Simulation summary

In experiments on CoFe (ordered CsCl type, Pm-3m), the saturation moment per atom is 2.5 μB (298 K, atomically ordered, approximate value). Calculations on CoFe (R-3m, #166) with DFT-PBEsol yield a magnetic moment per atom of 2.0 μB/atom. Measurements on MgSnO3 (phase not stated) find an optical gap of 3.38 eV (film, direct allowed, spray-deposited from 1:1 Mg:Sn solution, annealed at 500 C, Tauc plot). Calculations on the (11-20) surface of ilmenite-type MgSnO3 (R-3) (10.6 Å film) with DFT-PBE yield a computed electronic band gap of 1.3 eV. Calculations on the (110) surface plane of rock-salt AlN (15.7 Å film) with DFT-PBEsol yield a mean nearest-neighbour distance of 1.980 angstrom, a distance between the top and bottom atomic planes of the slab of 14.22 angstrom and a smallest interatomic separation of 1.927 angstrom. Calculations on an As-on-S substitution (site 4 of 4) in WMo$_{3}$S$_{8}$ (P-6m2, #187) (1 in 24) with rVV10 (remark: doubtful) yield a computed max. energy gap near E$_{F}$ of 0.464 eV. Calculations on the (010) surface plane of alpha-HGaO$_{2}$ (7.4 Å film) with revTPSS yield an ionisation energy of 6.6 eV. With rVV10, we obtain for GeCr$_{2}$SiTe$_{6}$ (R3, #146) a mean atomic volume of 29 Å3/atom. When CuTi2S4 (Fd-3m) is measured, a = 9.999 Å (cubic spinel, powder XRD). Calculations on cubic CuTi$_{2}$S$_{4}$ with DFT-PBE yield a density ρ of 3.800 g cm⁻³, a mean nearest-neighbour distance of 2.311 angstrom, a cell parameter a of 10.02 angstrom and an average distance between Cu and its 4 nearest neighbours of 2.253 angstrom. With DFT-PBEsol, we obtain for a free-standing 2D crystal of BiSb$_{3}$SeS$_{3}$Te$_{2}$ (remark: doubtful: it includes the strain energy of another functional's geometry) a mixing energy relative to isostructural BiSb$_{3}$Se$_{4}$Te$_{2}$ and BiSb$_{3}$S$_{4}$Te$_{2}$ sheets of -0.106 meV/atom. With DFT-PBE, we obtain for a Ta-on-Nb substitution in δ′-NbN (1 in 18) a cell parameter a of 2.984 angstrom, a c of 5.566 angstrom, a doped-site bond distance d$_{avg}$, averaged over the 6 nearest neighbours of 2.200 angstrom and a relative change in volume per atom of 0.007 %. Calculations on the (110) surface plane of zinc-blende SnC (10.8 Å film, hydrogen-capped) with DFT-PBE yield an ionisation energy of 4.5 eV. Calculations on the (001) surface plane of orthorhombic SnF$_{2}$ (16.3 Å film) with HSEsol yield a computed electronic band gap of 4.3 eV. Calculations on a neutral Be vacancy (site 1 of 2) in Be2Mn (P63/mmc) (36-atom cell) with DFT-PBEsol yield an average nearest-neighbor outward relaxation at the defect site of -0.059 angstrom and a maximum host-atom displacement of 0.064 angstrom. Calculations on a free-standing 2D crystal of Ga$_{6}$Se$_{5}$S with PBE0@PBE (remark: doubtful) yield an electron affinity (EA) of 3.1 eV. Calculations on RhAuPb$_{4}$ (I422, #97) with PET-OMAD-S (machine-learned potential) yield a formation energy of 0.0 eV/atom. With PBE+D3(BJ), we obtain for a free-standing 2D crystal of Pt$_{2}$SSe$_{2}$Te (P3m1, #156) (1 layer) an energy of cleavage of 0.8 J m-2. With r2SCAN+D3(BJ), we obtain for a free-standing 2D crystal of Sn$_{2}$S$_{3}$Se (Cm, #8) (2 layers) a mean nearest-neighbour distance of 2.592 angstrom, a thickness t measured between outermost atomic centres of 9.131 angstrom and a mean interlayer d-spacing of 6.058 angstrom. With DFT-PBE, we obtain for In$_{2}$Ga$_{4}$PSb$_{5}$ (Pm, #6) a density ρ of 5.233 g cm⁻³, a mean nearest-neighbour distance of 2.616 angstrom, a cell parameter a of 7.654 angstrom, a b-axis lattice constant of 4.414 angstrom, a c of 10.79 angstrom and a conventional-cell β of 90.16 deg. With DFT-PBEsol, we obtain for a neutral Si vacancy (next to 3 Mo, 2 Nb and 9 Si) in Nb$_{2}$MoSi$_{6}$ (C222, #21) (36-atom cell) an electronic DOS in a window of about ±0.4 eV centered on the Fermi energy of 0.361 states/eV per atom. With DFT-PBE, we obtain for Sr2ZrRuO6 (I4/m) a magnetic moment per atom of 0.2 μB/atom. Calculations on a P-on-O substitution in hematite (Fe$_{2}$O$_{3}$) (16.7% P) with DFT-PBEsol (remark: doubtful: two programs disagree under PBEsol) yield an electronic DOS in a window of about ±0.4 eV centered on the Fermi energy of 0.672 states/eV per atom. With PET-OMat-S (machine-learned potential), we obtain for Al$_{4}$AsP$_{3}$ (Pm-3m, #221) a mean atomic volume of 17 Å3/atom. With DFT-PBE, we obtain for a neutral Be self-interstitial in Be$_{2}$YTaSi$_{2}$ (P-3m1, #164) (24-atom cell, from the pure elements) (remark: doubtful: it includes the strain energy of another functional's geometry) a formation energy E$_{f}$ of 2.5 eV. Calculations on a neutral Zn vacancy in ZnO (R3m, #160) (under +1% of biaxial strain in the (111) plane, 32-atom cell) with DFT-PBE yield an average nearest-neighbor outward relaxation at the defect site of 0.218 angstrom and a maximum host-atom displacement of 0.227 angstrom. With DFT-r2SCAN, we obtain for LiMgPdSn-type VFeCoAl an electronic DOS in a window of about ±0.2 eV centered on the Fermi energy of 0.531 states/eV per atom, a mean Fermi velocity ⟨v$_{F}$⟩ of 2.119 10⁵ m/s, a spin polarization around the Fermi energy of 93.49 % and a maximum site-projected spin moment of 0.814 Bohr magnetons. With DFT-r2SCAN, we obtain for a free-standing 2D crystal of TiS$_{2}$ (P-3m1, #164) (5 layers) a work function φ of 5.9 eV. With HSE06@PBE, we obtain for a neutral Hf vacancy in HfZrO$_{4}$ (P-4m2, #115) (24-atom cell) a computed max. energy gap near E$_{F}$ of 3.208 eV, a computed electronic gap between occupied and empty levels of 1.433 eV, a M$_{tot}$ per cell of 4 Bohr magnetons and a maximum site-projected spin moment of 0.409 Bohr magnetons. With revTPSS, we obtain for a neutral W vacancy in hP12-WB2 (P63/mmc) (48-atom cell) an electronic DOS in a window of about ±0.4 eV centered on the Fermi energy of 0.265 states/eV per atom. Calculations on the (11-20) surface plane of HfTi$_{2}$ (P-6m2, #187) (7.0 Å film) with DFT-PBEsol yield an electronic DOS in a window of about ±0.2 eV centered on the Fermi energy of 1.852 states/eV per atom. Calculations on As$_{2}$SSeBrCl (Pm, #6) with r2SCAN+D3(BJ)-ATM yield a CBM effective mass of 0.41 m_0. When LiBeAs (P4/nmm) is measured, the volume is 14.57 Å³/atom (diffraction). Calculations on LiBeAs (P4/nmm, #129) with DFT-PBE yield a mean atomic volume of 15 Å3/atom. Calculations on the (001) surface of V2WGe6 (C222) (6.6 Å film) with DFT-PBE yield an E$_{surf}$ of 1.4 J m-2. Calculations on a free-standing 2D crystal of SnScSbTe$_{4}$ with DFT-HSE06 yield a computed electronic band gap of 1.2 eV.